{"compound": "ZnSnO3", "space_group": "P2/c", "system": "-3% biaxial strain in the (001) plane, other dimensions held", "method": "MACE-MPA-0+D3(BJ) (machine-learned potential)", "remark": "without LO-TO splitting", "highest phonon wavenumber at q = 0 (without LO–TO splitting) [cm⁻¹]": 677}
{"compound": "Al2BaO6Zr", "space_group": "R32, No. 155", "method": "PBE", "directional harmonic mean hole mass ⟨1/mh*⟩⁻¹ [m₀]": 1.097}
{"compound": "Cd3Pd", "space_group": "Pm-3m, No. 221", "method": "LDA", "calculated Eg [eV]": 0.00}
{"compound": "CuPt-ordered In2AsSb", "space_group": "R3m", "system": "+1.6% biaxial strain in the (11-20) plane", "experimental value": "InAs0.50Sb0.50 (alloy, zinc blende, F-43m): band gap = 0.11 eV (film, 5 K, magneto-infrared transmission)", "method": "PBE", "calculated Eg [eV]": 0.00}
{"compound": "GeN4Si2", "space_group": "R3m, No. 160", "system": "+1.5% uniaxial deformation along [0001]", "method": "PBE", "mean atomic volume [Å³/atom]": 9.1}
{"compound": "Cu2InO4Sc", "space_group": "P-3m1, No. 164", "method": "MACE-MPA-0 (machine-learned potential)", "minimum optical phonon frequency ω_min at the Γ point (imaginary modes negative) [cm⁻¹]": 36.11}
{"compound": "Pt2S6Sn", "space_group": "P-3m1, No. 164", "system": "(0001) biaxial strain, ε = +1%", "method": "HSE06", "calculated min. direct gap [eV]": 1.641}
{"compound": "HfN3NbTi", "space_group": "I4mm, No. 107", "method": "PBEsol", "DOS within ~0.2 eV of EF [states/eV per atom]": 0.367}